[r2SCAN+U+rVV10] ordered W0.5Mo0.5Cl3 (R32): largest site-resolved magnetic moment = 2.14 Bohr magnetons, Js = 0.00 T, ferromagnetic stabilization energy relative to the lowest competing magnetic order = -137 meV per magnetic atom
[PBE] Cr2F5 (chromium(II,III) fluoride) (Cmmm): largest site-resolved magnetic moment = 2.64 Bohr magnetons, Js = 0.00 T, ferromagnetic stabilization energy relative to the lowest competing magnetic order = -144 meV per magnetic atom [experimental value: Cr2F5 (C2/c): ordered moment 3.59 μB (for Cr, 2 K, neutron powder diffraction)]
[r2SCAN] Na4CuMn5O10 (C2/m) (remark: the magnetic order is undecided): largest site-resolved magnetic moment = 3.24 Bohr magnetons, Js = 0.00 T, ferromagnetic stabilization energy relative to the lowest competing magnetic order = -29 meV per magnetic atom
[r2SCAN+U] V6O13 (hexavanadium tridecaoxide) (C2/m): largest site-resolved magnetic moment = 0.80 Bohr magnetons, unsigned degree of spin polarisation at EF = 100 %
[r2SCAN] Cr2VS4 (C2/m): largest site-resolved magnetic moment = 2.62 Bohr magnetons, Js = 0.00 T, ferromagnetic stabilization energy relative to the lowest competing magnetic order = -121.4 meV per magnetic atom
[PBE] CsNiCl3 (cesium nickel chloride) (P63/mmc): largest site-resolved magnetic moment = 1.47 Bohr magnetons, Js = 0.00 T, ferromagnetic stabilization energy relative to the lowest competing magnetic order = -2 meV per magnetic atom [experimental value: ordered moment 1.1 μB (for Ni, neutron diffraction)]
[r2SCAN+rVV10] ZrMnSi (P4/nmm): largest site-resolved magnetic moment = 2.50 Bohr magnetons, Js = 0.00 T, unsigned degree of spin polarisation at EF = 0.0 %, ferromagnetic stabilization energy relative to the lowest competing magnetic order = -10 meV per magnetic atom
[r2SCAN] Mn2Ni3Si (P63/mmc): largest site-resolved magnetic moment = 3.88 Bohr magnetons, Js = 0.00 T, unsigned degree of spin polarisation at EF = 0.0 %, ferromagnetic stabilization energy relative to the lowest competing magnetic order = -23.9 meV per magnetic atom
[r2SCAN+U] MgCoMnF6 (C2/m): largest site-resolved magnetic moment = 4.25 Bohr magnetons, Js = 0.54 T, ferromagnetic stabilization energy relative to the lowest competing magnetic order = -9 meV per magnetic atom
[r2SCAN+U] Ni2MnTeO6 (R3): largest site-resolved magnetic moment = 4.16 Bohr magnetons, Js = 0.00 T, ferromagnetic stabilization energy relative to the lowest competing magnetic order = -20.8 meV per magnetic atom
[r2SCAN] elpasolite Rb2NaYbF6 (remark: the magnetic order is undecided): largest site-resolved magnetic moment = 0.96 Bohr magnetons, Js = 0.07 T, ferromagnetic stabilization energy relative to the lowest competing magnetic order = 0.0 meV per magnetic atom
[r2SCAN+U] LiTiCl4 (I-4m2): largest site-resolved magnetic moment = 0.83 Bohr magnetons, Js = 0.00 T, ferromagnetic stabilization energy relative to the lowest competing magnetic order = -17 meV per magnetic atom
[r2SCAN] Mn3Ag3SbAs2 (P-62m): largest site-resolved magnetic moment = 3.95 Bohr magnetons, Js = 0.00 T, unsigned degree of spin polarisation at EF = 0.0 %, ferromagnetic stabilization energy relative to the lowest competing magnetic order = -199.1 meV per magnetic atom
[r2SCAN] Gd3Al2C2N2 (R-3m): largest site-resolved magnetic moment = 6.95 Bohr magnetons, Js = 0.65 T, unsigned degree of spin polarisation at EF = 8 %, ferromagnetic stabilization energy relative to the lowest competing magnetic order = -2 meV per magnetic atom
[r2SCAN] LaTiO3 (Imma): largest site-resolved magnetic moment = 0.62 Bohr magnetons, Js = 0.19 T, unsigned degree of spin polarisation at EF = 97 %, ferromagnetic stabilization energy relative to the lowest competing magnetic order = 7 meV per magnetic atom [experimental value: LaTiO3 (orthorhombically distorted perovskite, Pnma): ordered moment 0.46 μB (for Ti, neutron scattering); LaTiO3 (phase not stated): saturation moment per atom 0.0014 μB (polycrystal, 4.2 K, weak ferromagnet, approximate value)]
[r2SCAN+U] SrPbV2O6 (I4mm): largest site-resolved magnetic moment = 0.71 Bohr magnetons, Js = 0.00 T, ferromagnetic stabilization energy relative to the lowest competing magnetic order = -28 meV per magnetic atom
[r2SCAN+U] VReCl6 (R-3): largest site-resolved magnetic moment = 2.41 Bohr magnetons, Js = 0.00 T, ferromagnetic stabilization energy relative to the lowest competing magnetic order = -41.4 meV per magnetic atom
[PBE] RbGdS2 (R-3m): largest site-resolved magnetic moment = 6.89 Bohr magnetons, Js = 0.00 T, ferromagnetic stabilization energy relative to the lowest competing magnetic order = -4 meV per magnetic atom
[r2SCAN] Co3RhN (Pm-3m): largest site-resolved magnetic moment = 1.79 Bohr magnetons, Js = 1.44 T, unsigned degree of spin polarisation at EF = 85 %
[r2SCAN+U] FeMoF6 (I4/m): largest site-resolved magnetic moment = 4.07 Bohr magnetons, Js = 0.19 T, ferromagnetic stabilization energy relative to the lowest competing magnetic order = -73 meV per magnetic atom
[PBE] Rh2VGe (I4/mmm): largest site-resolved magnetic moment = 0.95 Bohr magnetons, Js = 0.23 T, unsigned degree of spin polarisation at EF = 76 %, ferromagnetic stabilization energy relative to the lowest competing magnetic order = 11 meV per magnetic atom
[r2SCAN] Fe4Rh3Ir (Im-3m): largest site-resolved magnetic moment = 3.41 Bohr magnetons, Js = 1.90 T, unsigned degree of spin polarisation at EF = 81 %, ferromagnetic stabilization energy relative to the lowest competing magnetic order = 6.9 meV per magnetic atom
[r2SCAN] Mn2BeB2 (Cmmm): largest site-resolved magnetic moment = 2.29 Bohr magnetons, unsigned degree of spin polarisation at EF = 0.0 %
[r2SCAN] Pr2NiSiO6 (R-3) (remark: 4f moments left out): largest site-resolved magnetic moment = 1.65 Bohr magnetons, Js = 0.00 T, ferromagnetic stabilization energy relative to the lowest competing magnetic order = -6 meV per magnetic atom
[r2SCAN] U4Be2C3 (R-3m) (remark: the magnetic order is undecided): largest site-resolved magnetic moment = 0.38 Bohr magnetons, Js = 0.15 T, unsigned degree of spin polarisation at EF = 2 %, ferromagnetic stabilization energy relative to the lowest competing magnetic order = 0.1 meV per magnetic atom
[r2SCAN] Ce2W9O27 (R-3) (remark: the magnetic order is undecided): largest site-resolved magnetic moment = 0.90 Bohr magnetons, Js = 0.04 T, unsigned degree of spin polarisation at EF = 4 %, ferromagnetic stabilization energy relative to the lowest competing magnetic order = 2 meV per magnetic atom
[r2SCAN] CuZnO2 (P42/mmc): largest site-resolved magnetic moment = 0.62 Bohr magnetons
[r2SCAN+rVV10] Mn3ScO5H (C2/m): largest site-resolved magnetic moment = 3.84 Bohr magnetons, Js = 0.00 T, ferromagnetic stabilization energy relative to the lowest competing magnetic order = -248 meV per magnetic atom
[r2SCAN] CuCl2 (copper(II) chloride) (Cc): largest site-resolved magnetic moment = 0.57 Bohr magnetons, Js = 0.00 T, ferromagnetic stabilization energy relative to the lowest competing magnetic order = -3 meV per magnetic atom [experimental value: CuCl2 (monoclinic layered, C2/m): ordered moment 0.5 μB (for Cu, 2 K, neutron powder diffraction)]
[r2SCAN] EuPdIn2 (Cmcm): largest site-resolved magnetic moment = 6.80 Bohr magnetons, Js = 0.88 T, unsigned degree of spin polarisation at EF = 43 %, ferromagnetic stabilization energy relative to the lowest competing magnetic order = 8 meV per magnetic atom
[r2SCAN+U] Fe2Mo2O5F3 (Amm2): largest site-resolved magnetic moment = 3.35 Bohr magnetons, Js = 0.00 T, ferromagnetic stabilization energy relative to the lowest competing magnetic order = -31 meV per magnetic atom
[r2SCAN] Er11Au3 (P21/m) (remark: 4f moments left out; the magnetic order is undecided): largest site-resolved magnetic moment = 0.23 Bohr magnetons, Js = 0.04 T, unsigned degree of spin polarisation at EF = 3 %